Mo2S3Se (P21/m) was studied in r²SCAN+D3(BJ), where its formation energy per atom equals -1.0 eV atom⁻¹.

Within GGA-PBE, a neutral Al interstitial in ZnAl6SiN8 (Pm) (32-atom cell) is found to have a largest displacement magnitude among host-lattice atoms of 1.048 Å.

When In (I4/mmm) is measured, the volume is 25.49 Å³/atom (diffraction). fcc indium metal was studied in MACE-MPA-0 (machine-learned potential), where its volume equals 27 Å³/atom.

A (10-10) slab of trigonal NiCo2Si6 (P-3m1) (13.1 Å film) was studied in GGA-PBE, where its calculated energy gap equals 0.0 eV.

trigonal TiHf2CN2 (P3m1) was studied in SevenNet-0 (machine-learned potential), where its lowest zone-center optical phonon frequency (negative if imaginary) equals 81.10 1/cm.

When bulk MoO3 (orthorhombic alpha-MoO3, Pnma) is measured, the band gap is 3.2 eV. A 2D sheet of alpha-molybdic oxide (Pnma) (2 layers) was studied in r²SCAN, where its calculated energy gap equals 2.0 eV.

Within GGA-PBE, AlGa5As4Sb2 (P1) is found to have a modulus of rigidity (Hill average) of 35.32 GPa, a Young's modulus (Voigt–Reuss–Hill average) of 87.15 GPa, a largest normal-mode wavenumber at the simulation cell's Brillouin-zone center of 331.7 1/cm, an energy relative to the composition-weighted average of Al3As2Sb and Ga3As2Sb in their Imm2 forms of 0.343 meV/atom, a ν_H of 0.234 and a H_V (empirical estimate) of 5.334 GPa.

Within GGA-PBEsol, the (010) surface of GaAl (Cm) (8.9 Å film) is found to have an average DOS within approximately ±0.2 eV of the Fermi level of 0.463 states/eV per atom.

Within PBE+D3(BJ), a 2D sheet of monoclinic ordered W0.5Mo0.5S2 (Cm) (2 layers) (remark: doubtful) is found to have a valence band maximum below the vacuum level of 5.3 eV.

rhombohedral TiGePTe2 (R3m) was studied in LDA, where its volume equals 22 Å³/atom.

A 2D sheet of Pb3ICl5 was studied in HSEsol (remark: doubtful), where its EA equals 3.9 eV.

Within GGA-PBE, a neutral nitrogen antisite on the arsenic site (N_As) in trigonal AlGa3N3As (P3m1) (32-atom cell) is found to have an average outward relaxation of the first-neighbor shell around the defect of -0.152 Å and a largest displacement magnitude among host-lattice atoms of 0.189 Å.

Within LDA, a sheet of tetradymite-type Sb2SeTe2 (R-3m) (1 layer) is found to have an EA of 4.5 eV.

monoclinic PbSn4GeTe6 (C2/m) was studied in PET-OMat-S (machine-learned potential), where its formation energy per atom equals -0.3 eV atom⁻¹.

Within r²SCAN+SOC, the (11-20) surface of TaMoCN (P3m1) (5.9 Å film) is found to have a vacuum work function of 3.8 eV.

Within r²SCAN, a (1 0 0) slab of tetragonal indium(II) telluride (I4/mcm) (12.9 Å film) (remark: doubtful: it includes the strain energy of another functional's geometry) is found to have a surface energy σ of 0.2 J/m^2.

A neutral lead vacancy (V_Pb) in rock-salt lead monoselenide (Fm-3m) (32-atom cell, Pb-rich) was studied in GGA-PBEsol, where its defect formation energy equals 2.4 eV.

A (1 1 0) slab of tetragonal silicon(IV) sulfide (I-42d) (9.5 Å film) was studied in MS2, where its valence band maximum below the vacuum level equals 6.9 eV.

In the lab, bulk Hf (phase not stated) shows a band gap of 0 eV (a metal, no gap). Within rSCAN, a (1 1 0) slab of face-centered cubic hafnium metal (4.7 Å film) is found to have a calculated energy gap of 0.0 eV.

Within GGA-PBE, a (0 0 1) slab of diamond cubic elemental silicon (4.1 Å film, hydrogen-capped) is found to have an EA of 3.4 eV.

A thin (0001)-oriented layer of AlGaO3 (about 9 Å thick) was studied in r²SCAN, where its valence band maximum below the vacuum level equals 6.9 eV.

In experiments on WO3 (P21/c), the volume is 13.24 Å³/atom (diffraction). orthorhombic tungstic oxide (WO3) (Cmcm) was studied in PET-OMAD-S (machine-learned potential), where its volume equals 14 Å³/atom.

Within r²SCAN+D3(BJ)-ATM, a neutral Cl vacancy (site 1 of 3) in Cs5RbCl6 (P-3m1) (36-atom cell) is found to have a maximum local spin moment of 0.019 μB.

Within LDA, Au substituting for Cu in NiAs-type SnCu (P63/mmc) (12.5% Au) is found to have a unit cell dimension a of 4.119 Å, a lattice parameter c of 5.002 Å, an average of the 8 shortest interatomic distances from the doping site of 2.714 Å and a volume change per atom of 3.174 %.

Within MACE-MPA-0 (machine-learned potential), lithium substituting for lead (Li_Pb) (site 1 of 2) in monoclinic SnPb4Se5 (C2/m) (1 in 12) is found to have a substitution energy of -0.7 eV.

Within LDA, a (1 0 0) slab of orthorhombic ordered PtGe0.5Si0.5 (Pmn2_1) (7.2 Å film) is found to have a vacuum work function of 5.1 eV.

In the lab, Ge (Fd-3m) shows a volume of 22.63 Å³/atom (diffraction). diamond-cubic Ge (Fd-3m) was studied in LDA, where its volume equals 22 Å³/atom.

A neutral aluminum vacancy (V_Al) in hexagonal Al2LaBaSi2 (P6/mmm) (36-atom cell) was studied in PW91, where its average DOS within approximately ±0.4 eV of the Fermi level equals 0.618 states/eV per atom.

A neutral niobium vacancy (V_Nb) (next to 3 C and 3 N) in hexagonal Nb3CN2 (P-6m2) (24-atom cell) was studied in GGA-PBE, where its average DOS within approximately ±0.4 eV of the Fermi level equals 0.340 states/eV per atom.

Within PBE+D3(BJ), a neutral zirconium vacancy (V_Zr) in trigonal ZrHf2Se6 (P-3m1) (36-atom cell) is found to have an average outward relaxation of the first-neighbor shell around the defect of -0.098 Å and a largest displacement magnitude among host-lattice atoms of 0.114 Å.

A (1 0 0) slab of FeB-type titanium monosilicide (Pnma) (9.8 Å film) was studied in LDA (VWN) (remark: doubtful: it includes the strain energy of another functional's geometry), where its surface energy σ equals 2.6 J/m^2.

Within SCAN, a neutral helium interstitial defect (He_i) in monoclinic ordered Sc0.6Al0.4N (C2/m) (30-atom cell) is found to have a calculated widest band gap in the vicinity of the Fermi level of 1.146 eV and a calculated E_gap (HOMO-LUMO) of 1.146 eV.